crystal, space group, case, theory, remark, result, measured
Al₂S₂Te, I4₁md, -, r2SCAN+rVV10, -, mean Al on-site force constant 183 N/m; mean Te on-site force constant 105 N/m; mean S on-site force constant 168 N/m, -
C₄H₈ClLiO₂, P2₁2₁2₁, -, r2SCAN and r2SCAN+rVV10, -, n_a 1.563; n (E ∥ b) 1.536; n_c 1.536, -
KNaEuNbO5, P4/nmm, -, r2SCAN, -, mean K on-site force constant 32 N/m; mean Na on-site force constant 83 N/m; mean Eu on-site force constant 191 N/m; mean Nb on-site force constant 622 N/m; mean O on-site force constant 190 N/m, -
B₆CLi, Amm2, -, r2SCAN+SOC, -, intrinsic carrier concentration n_i at T = 900 K 4.5e+15 cm⁻³, -
AlCr₃Nb₂, R3̄m, -, r2SCAN, -, plasma frequency ω_p 4.3 eV; RMS Fermi speed 0.42 ×10⁶ m/s; ω_log 23 meV; ħω̄_2 26 meV; electron-phonon coupling constant λ times mean square phonon energy 210 meV²; energy below which phonons contribute 50% of the EPC constant λ 24 meV, -
Al₂Fe₃Si₄, Cmcm, -, r2SCAN, -, ΔV_ZP/V_static 0.64 % of volume; mean atomic volume V_at (T = 300 K) 12.31 Å^3/atom; mass density at room temperature 5.00 g/cm³; B_static 189 GPa; B(0 K) 184 GPa; B(300 K) 181 GPa, "volume 12.81 Å³/atom (293 K, diffraction)"
As₂Ba₃Sb₄Sr₃, P6̄2m, -, r2SCAN+rVV10 and r2SCAN, -, max. longitudinal piezo coefficient e 0.08 C/m²; longitudinal piezoelectric d constant maximised over direction 2.7 pC/N; maximum shear piezoelectric charge constant 5.3 pC/N; absolute value of the hydrostatic piezoelectric charge coefficient 0.0 pC/N; largest longitudinal piezoelectric voltage constant 30.0 mV m/N; (k_t²)_max 0.1 %, -
La3CoSiS7, P63, -, r2SCAN and HSE06, signs depend on the cell's orientation, piezoelectric matrix element d14 (strain-charge form) -0.4 pC/N; piezoelectric matrix element d15 (strain-charge form) -4.5 pC/N; piezoelectric matrix element d31 (strain-charge form) -7.8 pC/N; piezoelectric matrix element d33 (strain-charge form) 16.3 pC/N, -
Sb6O7(SO4)2, Ccc2, -, r2SCAN, without LO-TO splitting, highest Γ-point phonon frequency 1203 cm^-1, -
MgO₅V₂, Cmcm, -, PBEsol+U, -, "strongest IR peak position 503 cm^-1; integrated intensity of the strongest infrared absorption band 1586 km/mol; infrared intensity sum 5801 km/mol; ω_LO,max 1070 cm^-1", -
Ag₂GeO₆Sc₂, C2/m, absolute temperature 600 K, r2SCAN, -, a-axis lattice thermal conductivity of a single 100 nm grain 3.9 W/m-K; κ_L along b in a single 100 nm grain 3.5 W/m-K; phonon thermal conductivity in the c direction inside one 100 nm grain 4.3 W/m-K, -
BaLa₂O₄, Fd3̄m, absolute temperature 600 K, r2SCAN, -, phonon thermal conductivity 3.5 W/m-K; lattice thermal conductivity without isotope scattering 3.5 W/m-K; lattice contribution to the thermal conductivity with 100 nm grains 2.4 W/m-K; thermal diffusivity α (lattice only) 1.8 mm²/s; isochoric heat capacity per unit volume 1.94 MJ/(m³ K); C_v-weighted anharmonic phonon linewidth as % of frequency 6.6, -